{"compound": "W₂Re₃O₂N₈H₅", "space_group": "P1", "method": "hybrid DFT (HSE06)", "calculated E_gap [eV]": 1.03}
{"compound": "BiP9", "space_group": "P21/m", "method": "hybrid DFT (HSE06)", "calculated E_gap [eV]": 1.75}
{"compound": "LiCu₂B₃S₆", "space_group": "I-42d", "method": "hybrid DFT (HSE06)", "calculated E_gap [eV]": 2.80}
{"compound": "BaCu₆Al₅", "space_group": "I-42d", "method": "DFT (r2SCAN)", "calculated E_gap [eV]": 0.00}
{"compound": "Cs₂ZrO₃", "space_group": "Cmcm", "method": "hybrid DFT (HSE06)", "calculated E_gap [eV]": 5.40}
{"compound": "SrIrTlH₆", "space_group": "F-43m", "method": "DFT (r2SCAN)", "calculated E_gap [eV]": 1.85}
{"compound": "Bi3Sb2I5F10", "space_group": "P-1", "method": "r2SCAN+D4", "calculated E_gap [eV]": 2.86}
{"compound": "Ga₂GeAs₂", "space_group": "R3m", "method": "DFT (r2SCAN)", "calculated E_gap [eV]": 0.77}
{"compound": "KTiOF₃", "space_group": "R3", "method": "hybrid DFT (HSE06)", "calculated E_gap [eV]": 7.06}
{"compound": "monoclinic LaTaO₄", "space_group": "P2₁/c", "method": "hybrid DFT (HSE06)", "calculated E_gap [eV]": 5.12}
{"compound": "KInSe₂", "space_group": "I4/mcm", "method": "hybrid DFT (HSE06)", "calculated E_gap [eV]": 2.66, "measured": "KInSe2 (C2/c): band gap = 2.71 eV (film, UV/visible spectroscopy)"}
{"compound": "Al3SbP2", "space_group": "P-4m2", "method": "r2SCAN+rVV10", "calculated E_gap [eV]": 0.94}